Calculated properties

formula, symmetry, system, method, remark, result, measured
MnCu₂Al, Fm3̄m, on the lattice of MnNi2Al, TM, -, D(E) averaged from about 0.2 eV below to about 0.2 eV above EF 0.318 states/eV per atom; average vF 7.591 10⁵ m/s; spin polarization around the Fermi energy 1.82 %; largest atomic spin magnetic moment 3.314 μ_B, "unstrained MnCu2Al (Heusler, Fm-3m): ordered moment 4 μB (for Mn)"
BaFe₂Si₂N, I4/mmm, -, WC, -, D(E) averaged from about 0.2 eV below to about 0.2 eV above EF 0.563 states/eV per atom; spin polarization around the Fermi energy -26.60 %; largest atomic spin magnetic moment 1.365 μ_B, -
LaAuAl₆, P4/mmm, -, DFT (PBEsol), -, D(E) averaged from about 0.2 eV below to about 0.2 eV above EF 0.292 states/eV per atom; GH 41.79 GPa; Young's modulus (Voigt–Reuss–Hill average) 107.8 GPa; c11 125.6 GPa; c12 52.73 GPa; c13 69.85 GPa, -
Si₅C, I4̄m2, at 2.5 GPa, PBEsol+D3(BJ), -, D(E) averaged from about 0.2 eV below to about 0.2 eV above EF 0.059 states/eV per atom, -
IrSnTe₄, C2/m, +4.5% uniaxial strain along [001], HSE06 hybrid DFT, -, D(E) averaged from about 0.2 eV below to about 0.2 eV above EF 0.345 states/eV per atom; strain energy per atom 16.62 meV atom⁻¹; σ_uniaxial (tensile > 0) 4.230 GPa, -
CoNiSi₂, P4mm, -, DFT (PBEsol), -, "D(E) averaged from about 0.2 eV below to about 0.2 eV above EF 0.540 states/eV per atom; average vF 2.979 10⁵ m/s; direction-averaged Drude plasma frequency 4.062 eV; bare in-plane plasma frequency ωp,ab 3.781 eV; ħω_p,c 4.572 eV; directionally averaged resistivity–mean free path product 12.75 10⁻¹⁶ Ω m²", -
HfSnSe₄, C2/m, -, r²SCAN+D3(BJ), -, D(E) averaged from about 0.2 eV below to about 0.2 eV above EF 0.157 states/eV per atom, -
Ni₂In₃, P3̄m1, -1% biaxial strain in the (11-20) plane, MS0, -, D(E) averaged from about 0.2 eV below to about 0.2 eV above EF 0.321 states/eV per atom, -
WCuNi₂, I4̄m2, on the lattice of WPtNi2, r²SCAN+rVV10, -, D(E) averaged from about 0.2 eV below to about 0.2 eV above EF 0.873 states/eV per atom; average vF 2.268 10⁵ m/s; largest atomic spin magnetic moment 0.000 μ_B, -
CaPdRuSi₂, I4̄m2, -, WC, -, D(E) averaged from about 0.2 eV below to about 0.2 eV above EF 0.358 states/eV per atom, -
Ir₂AgZn₄, Cmmm, -, DFT (PBEsol), -, D(E) averaged from about 0.2 eV below to about 0.2 eV above EF 0.264 states/eV per atom; GH 64.55 GPa; Young's modulus (Voigt–Reuss–Hill average) 171.2 GPa; Poisson's ratio (Voigt–Reuss–Hill average) 0.326; polycrystalline longitudinal elastic wave velocity vl 4.589 km s⁻¹; polycrystalline transverse sound velocity 2.333 km s⁻¹, -
ordered PbGe₀.₂₅Sn₀.₇₅, Cmm2, +2.4% uniaxial strain along [001], r²SCAN+SOC, -, D(E) averaged from about 0.2 eV below to about 0.2 eV above EF 0.148 states/eV per atom; strain energy per atom 1.949 meV atom⁻¹; σ_uniaxial (tensile > 0) 0.727 GPa, -
PdPt₂Pb₂, R3̄m, -, MS1, -, D(E) averaged from about 0.2 eV below to about 0.2 eV above EF 0.608 states/eV per atom, -
HfTi₂In, P4/mmm, -, r2SCAN meta-GGA, -, "D(E) averaged from about 0.2 eV below to about 0.2 eV above EF 0.956 states/eV per atom; direction-averaged Drude plasma frequency 3.290 eV; bare in-plane plasma frequency ωp,ab 3.207 eV; ħω_p,c 3.449 eV; directionally averaged resistivity–mean free path product 13.85 10⁻¹⁶ Ω m²; basal-plane ρλ 14.51 10⁻¹⁶ Ω m²", -
WSn, P6/mmm, -, TPSS, -, D(E) averaged from about 0.2 eV below to about 0.2 eV above EF 0.545 states/eV per atom, -
AgCu₂InSe₄, I4̄2m, -, DFT (PBEsol), -, D(E) averaged from about 0.2 eV below to about 0.2 eV above EF 0.639 states/eV per atom; GH 11.52 GPa; Young's modulus (Voigt–Reuss–Hill average) 32.68 GPa; c11 73.47 GPa; c12 65.28 GPa; c13 62.05 GPa, -
MgInAl, Imma, -, WC, doubtful, D(E) averaged from about 0.2 eV below to about 0.2 eV above EF 0.398 states/eV per atom, -
Pd4Ge, Cmmm, -, r²SCAN+rVV10, -, D(E) averaged from about 0.2 eV below to about 0.2 eV above EF 0.391 states/eV per atom, -
CrFe₄Pd, F4̄3m, -, rVV10, doubtful, D(E) averaged from about 0.2 eV below to about 0.2 eV above EF 0.783 states/eV per atom; spin polarization around the Fermi energy -10.30 %; largest atomic spin magnetic moment 2.580 μ_B, -
NbW₄Mo, C2/m, at 4 GPa, DFT (PBEsol), -, D(E) averaged from about 0.2 eV below to about 0.2 eV above EF 0.403 states/eV per atom, -
La₃RuSb, Pm3̄m, -, SCAN, -, D(E) averaged from about 0.2 eV below to about 0.2 eV above EF 0.823 states/eV per atom, -
PtPdSe4, C2/m, -0.75% biaxial strain in the (100) plane, vdW-DF-cx, -, D(E) averaged from about 0.2 eV below to about 0.2 eV above EF 0.356 states/eV per atom, -
Sn₂PbSi, P3m1, at 4.5 GPa, BEEF-vdW, -, D(E) averaged from about 0.2 eV below to about 0.2 eV above EF 0.212 states/eV per atom, -
zinc-blende manganese mononitride, F4̄3m, -, SOGGA, -, D(E) averaged from about 0.2 eV below to about 0.2 eV above EF 0.584 states/eV per atom; average vF 1.436 10⁵ m/s, -
V₂Nb₄C₃, P3̄m1, -, r²SCAN+SOC, doubtful, D(E) averaged from about 0.2 eV below to about 0.2 eV above EF 0.397 states/eV per atom, -
MgRhCuGa, F4̄3m, on the lattice of MgRhPdGa, optB88-vdW, -, D(E) averaged from about 0.2 eV below to about 0.2 eV above EF 0.461 states/eV per atom; average vF 7.141 10⁵ m/s, -
Ti₂CuAg₃, P6̄m2, -, optB88-vdW, -, D(E) averaged from about 0.2 eV below to about 0.2 eV above EF 0.825 states/eV per atom, -
TaVNi₆, Cmmm, -, PBEsol+SOC, -, D(E) averaged from about 0.2 eV below to about 0.2 eV above EF 0.558 states/eV per atom, -
V₂Ir₃Al, P4/mmm, -, LAK, -, D(E) averaged from about 0.2 eV below to about 0.2 eV above EF 0.762 states/eV per atom, -
ordered ZrIn₀.₅Al₀.₅, I4̄m2, -, DFT-LDA, -, D(E) averaged from about 0.2 eV below to about 0.2 eV above EF 0.597 states/eV per atom; average vF 3.148 10⁵ m/s, -
Be2ZnAs2, P3m1, -, DFT (PBEsol), -, D(E) averaged from about 0.2 eV below to about 0.2 eV above EF 0.156 states/eV per atom, -
diiron boride, C2/m, -, r²SCAN+rVV10, -, D(E) averaged from about 0.2 eV below to about 0.2 eV above EF 0.456 states/eV per atom; spin polarization around the Fermi energy -38.23 %; largest atomic spin magnetic moment 2.446 μ_B, "Fe2B (tetragonal CuAl2-type, I4/mcm): ordered moment 1.9 μB (for Fe)"